Formula, Space group, Case, Method, "Calculated direct gap E_g,dir [eV]", expt.
rhombohedral indium sulphide (In2S3), R-3c, -1% biaxial strain in the (11-20) plane, mBJ, 2.019, "unstrained In2S3 (β, I41/amd): smallest direct gap = 2.03 eV (300 K, optical)"
SiSn, R3m, -, MS1, 0.864, -
orthorhombic indium(II) sulfide, -, -, optB88-vdW, 1.598, "smallest direct gap = 2.45 eV (single crystal, 290 K, electroreflectance)"
cubic boron monoarsenide, -, at 3 GPa, r2SCAN+D4, 3.475, "BAs (zinc blende, F-43m) at ambient pressure: smallest direct gap = 4.12 eV (300 K, spectroscopic ellipsometry)"
rhombohedral BiS3Sc, R3c, +1.6% uniaxial strain along [1-100], rVV10, 1.628, -
orthorhombic AlGa2N4Sc, Amm2, +0.75% uniaxial strain along [100], rSCAN, 3.199, -
Na2MgSiSe4, I-42m, -, DFT-HSE06, 3.311, -
monoclinic Ca2O6TiZr, C2/m, on the lattice of Sr2ZrTiO6, DFT-HSE06, 4.248, -